DFT results

Within PW91, AuCuSnBi (space group P3m1, No. 156) (+2% isotropic strain within the (11-20) plane) is found to have a density of states within about 0.2 eV of the Fermi energy of 0.438 states/eV per atom, a mean carrier speed at the Fermi energy of 7.990 10⁵ m/s, an energy relative to the unstrained structure of 4.613 meV per atom and a ⟨σ<sub>∥</sub>⟩ (tension positive) of 1.587 GPa.
alpha-quartz silicon dioxide (space group P3<sub>2</sub>21, No. 154) (uniaxially strained by +1% along [0001]) was studied in GGA-PBE, where its average transverse strain equals -0.152 %.
Within GGA-PBEsol, TiTa<sub>3</sub>O<sub>8</sub> (space group P2/m, No. 10) is found to have a mean atomic volume of 11 Å^3/atom.
Within RPBE+D3, Cd2SSe (space group P-4m2) is found to have a computed energy gap of 0.9 eV.
L12 ScGa<sub>3</sub> (space group Pm-3m, No. 221) (in the ScAl<sub>3</sub> lattice) was studied in vdW-DF-cx, where its density of states within about 0.2 eV of the Fermi energy equals 0.412 states/eV per atom, its mean carrier speed at the Fermi energy equals 7.059 10⁵ m/s, its Hill-averaged shear modulus G<sub>H</sub> equals 38.45 GPa, its Hill-averaged Young's modulus equals 98.38 GPa, its single-crystal elastic constant C11 equals 127.4 GPa and its single-crystal elastic constant C12 equals 47.71 GPa.
TaVO<sub>4</sub> (space group P2<sub>1</sub>/c, No. 14) (in the TaNbO<sub>4</sub> lattice) was studied in LAK, where its largest local spin magnetic moment μ<sub>spin</sub> equals 1.812 μB.
A free-standing 2D crystal of PdPtSe<sub>2</sub>S<sub>2</sub> (+2.25% uniaxial strain along the shortest lattice vector) was studied in GGA-PBE, where its valence band maximum below the vacuum level equals 5.4 eV.
KGdIr<sub>2</sub>Se<sub>6</sub> (space group P4/mmm, No. 123) was studied in GGA-PBE, where its mean atomic volume equals 24 Å^3/atom.
Within GGA-PBE, InAlO<sub>3</sub> (space group P6<sub>3</sub>/mmc, No. 194) (under 9 GPa) is found to have a mean atomic volume of 11 Å^3/atom.
Within MEAM (force field), CoPt (space group Pm-3m, No. 221) (remark: without LO-TO splitting) is found to have a maximum zone-center phonon frequency (no LO-TO splitting) of 302 cm^-1.
InGaN2 (space group F-43m) was studied in vdW-DF-C09 (remark: doubtful: it includes the strain energy of another functional's geometry), where its energy relative to the R3m ordering equals 0.339 meV per atom.
Within PBE+D3(BJ), MoCrO<sub>3</sub>S<sub>3</sub> (space group Pm, No. 6) (under 3 GPa) is found to have an a of 4.963 Å, a unit-cell edge length b of 5.897 Å, a unit cell dimension c of 5.253 Å, a density of 3.498 g/cc, a mean NN distance of 1.856 Å and a shortest S nearest-neighbour distance of 2.006 Å.
Within GGA-PBEsol, Zn4Se2STe (space group Pm) is found to have a mean atomic volume of 23 Å^3/atom.
Ge11Sn (space group Cm) was studied in GGA-PBEsol (remark: doubtful), where its density of states within about 0.4 eV of the Fermi energy equals 0.080 states/eV per atom.
Within PBE+D3(BJ), AlB<sub>5</sub>N<sub>5</sub>P (space group P3m1, No. 156) (under 2 GPa) is found to have a mean atomic volume of 9 Å^3/atom.
ReAg2Cl6 (space group R-3) (-2.4% biaxial strain in the (0001) plane) was studied in rev-vdW-DF2, where its net magnetization equals 0.3 μ_B/atom.
B<sub>4</sub>N<sub>3</sub>P (space group Pmm2, No. 25) was studied in LDA (remark: doubtful: the gap is so narrow that the bands may be inverted), where its m<sub>e</sub>* equals 0.28 mₑ.
B1 lithium chloride was studied in r²SCAN, where its m<sub>e</sub>* equals 0.48 mₑ.
Within GGA-PBEsol, cubic PbZrO3 (space group Pm-3m) is found to have a mean atomic volume of 14 Å^3/atom. Measurements on PbZrO3 (Pbam) find a volume of 14.25 Å³/atom (300 K, diffraction).
Within GGA-PBEsol, Fe<sub>2</sub>PtPd (space group P4/mmm, No. 123) (non-spin-polarized) is found to have a density of states within about 0.4 eV of the Fermi energy of 2.085 states/eV per atom and an energy difference E − E(FM start) of 628.2 meV per Fe atom.
SrCaO<sub>2</sub> (space group P-6m2, No. 187) was studied in GGA-PBE, where its mean atomic volume equals 16 Å^3/atom.
Within GGA-PBE, HfCoNiSi<sub>2</sub> (space group I-4m2, No. 119) (+3.6% isotropic strain within the (110) plane) is found to have a net magnetization of 0.1 μ_B/atom.
AlVN<sub>2</sub>H (space group P-6m2, No. 187) (+2% isotropic strain within the (0001) plane) was studied in PET-OMat-S (machine-learned potential), where its energy relative to the unstrained structure equals 9.087 meV per atom and its ⟨σ<sub>∥</sub>⟩ (tension positive) equals 7.965 GPa.
Within GGA-PBEsol, delta-niobium mononitride (in the ZrN lattice) is found to have a compression modulus of 191 GPa. Experimentally, unstrained NbN (Fm-3m) has a bulk modulus of 292 GPa (single crystal, from measured single-crystal elastic constants).